Calculated properties

In experiments on unstrained SiC (3-layer polytype, F-43m), the highest zone-centre phonon is 795 cm⁻¹ (Raman). PBEsol gives silicon carbide (SiC) (P3m1) (under +1.12% shear between [0001] and [11̄00]) (remark: without LO-TO splitting) a highest optical phonon frequency at Γ of 920 cm^-1.

PBE predicts that ordered Cd₀.₅Hg₀.₅Se (P3m1) (remark: without LO-TO splitting) has a highest optical phonon frequency at Γ of 169 cm^-1.

As measured, Na2SO4 (thenardite, Fddd) has a highest zone-centre phonon of 1154 cm⁻¹ (Raman spectroscopy). PBE gives phase III sodium sulphate (remark: without LO-TO splitting) a highest optical phonon frequency at Γ of 1145 cm^-1.

rev-vdW-DF2 gives PbBr2 (Cmce) (+3% biaxial strain in the (001) plane) (remark: without LO-TO splitting) a highest optical phonon frequency at Γ of 134 cm^-1.